Computed values

r²SCAN gives the Sn_P defect in Li2SrAg2P2 [#166] (substitution level 1/8) a unit cell dimension a of 4.396 angstrom, a lattice constant c of 23.97 angstrom, an average nearest-neighbor distance at the 10-coordinate dopant site of 2.946 angstrom and a relative change in volume per atom of 3.186 %.
r²SCAN predicts that the Mg_Al defect (site 2 of 2) in SrAl2Te4 [#125] (substitution level 1/8) has a unit cell dimension a of 8.338 angstrom, a lattice constant c of 6.853 angstrom, an average nearest-neighbor distance at the 4-coordinate dopant site of 2.784 angstrom and a relative change in volume per atom of 0.577 %.
r²SCAN gives ordered Zr0.5Ti1.5C [#164] a unit cell dimension a of 6.244 angstrom and a lattice constant c of 5.096 angstrom.
r²SCAN predicts that the P_Te defect (site 3 of 6) in MgCd2Zn3Te6 [#6] (substitution level 1/12) has a unit cell dimension a of 7.626 angstrom, a b-axis length of 4.407 angstrom, a lattice constant c of 10.95 angstrom, an average nearest-neighbor distance at the 4-coordinate dopant site of 2.400 angstrom and a relative change in volume per atom of -2.946 %.
r²SCAN gives kesterite AgCuZnSnSe4 a unit cell dimension a of 5.839 angstrom and a lattice constant c of 11.58 angstrom.
r²SCAN predicts that the In_Mg defect in wolframite-type magnesium tungstate (substitution level 1/4) has a unit cell dimension a of 4.739 angstrom, a b-axis length of 5.707 angstrom, a lattice constant c of 4.993 angstrom, an average nearest-neighbor distance at the 6-coordinate dopant site of 2.164 angstrom and a relative change in volume per atom of 2.934 %.
r²SCAN gives Sc2AsSe [#166] a unit cell dimension a of 3.862 angstrom, a lattice constant c of 19.06 angstrom, a calculated density of 4.935 g/cc, an average nearest-neighbor distance ⟨dNN⟩ of 2.712 angstrom and a shortest interatomic contact of 2.685 angstrom.
HSE06 predicts that CsO4Br [#141] has a unit cell dimension a of 5.832 angstrom, a lattice constant c of 15.00 angstrom, a calculated density of 3.605 g/cc, an average nearest-neighbor distance ⟨dNN⟩ of 1.883 angstrom and a shortest interatomic contact of 1.609 angstrom. Experiment gives it a = 5.751, c = 14.821 Å (diffraction).